Calculated properties

Calculations on SnCd3Se4 in Cmmm with PET-OMat-S (machine-learned potential) yield an energy relative to the I4/mmm order of 1.442 meV/atom.
With r²SCAN, we obtain for Hf2AuAg in Pmma a formation energy of -0.37 eV per atom.
Calculations on ordered Sc3Te0.5Se0.5 in #38 ((001) biaxial strain, ε = +2%) with HSE yield a computed band gap of 0.00 eV.
With LAK, we obtain for Pb2ZnS3 in #71 (remark: doubtful: it includes the strain energy of another functional's geometry) a formation energy of -0.66 eV per atom.
With GW (G₀W₀@PBEsol), we obtain for LiAgAl2Sn2Se8 in #44 (+1.5% uniaxial deformation along [001]) a computed band gap of 0.60 eV.
Calculations on Ir2CoAl4 in #123 with MACE-MPA-0 (machine-learned potential) yield a bulk modulus of 174 GPa.
Calculations on NaLiCuF6 in #162 with GGA-PBEsol yield a density of 3.137 g/cm³, a mean distance to the nearest neighbour of 1.981 Å, a lattice constant a of 4.950 Å and a lattice constant c of 10.35 Å.
Calculations on Sc2MnPt9 in #139 (I4/mmm ordered phase, 56% dissimilar pairs) with GGA-PBEsol yield a volume of 15.1 Å³ per atom.
With RPA@r²SCAN, we obtain for YGeTeO6 in P312 a formation energy of -2.03 eV per atom.
Calculations on LaPd4Ag in #216 with SCAN yield a computed band gap of 0.00 eV.
With GGA-PBEsol, we obtain for FeInO4 in P21/c a volume of 10.7 Å³ per atom.
Calculations on Fe2NiB in #62 (+1.5% shear, axes [001] and [100]) with GGA-PBEsol yield a density of states within about 0.4 eV of the Fermi level of 0.881 states/eV per atom, a spin polarisation near the Fermi level of -13.86 %, a largest spin moment on one atom of 1.836 μB, an energy relative to the unstrained cell of 0.680 meV/atom and a shear stress of 1.570 GPa.
With HSE, we obtain for TiZrO4 in C2/m (on the lattice of TiWO4) a computed smallest direct gap of 5.118 eV. In experiments on unstrained TiZrO4 (alloy, Pbcn), the band gap is 3.65 eV (diffuse reflectance at room temperature).
With optB88-vdW, we obtain for CsCl-type InLa a bulk modulus of 52 GPa.
With GGA-PBEsol, we obtain for LuScNi2Ga4 in #38 a lattice constant a of 6.437 Å, a lattice constant b of 4.022 Å, a lattice constant c of 9.579 Å, a density of 8.252 g/cm³ and a mean distance to the nearest neighbour of 2.502 Å.
Calculations on TiSeS4 in #10 ((100) biaxial strain, ε = -3.6%) with LDA (remark: doubtful: it relaxed to a cell whose proportions differ from the given one's by over 8%) yield a volume of 17.9 Å³ per atom.